Computed values

wurtzite AlN, biaxial ε_∥ = -1%, (0001) plane / PBE+D3(BJ) / mean atomic volume 10.3 Å3/atom [measured: unstrained AlN (P63mc): volume = 10.43 Å³/atom (diffraction)]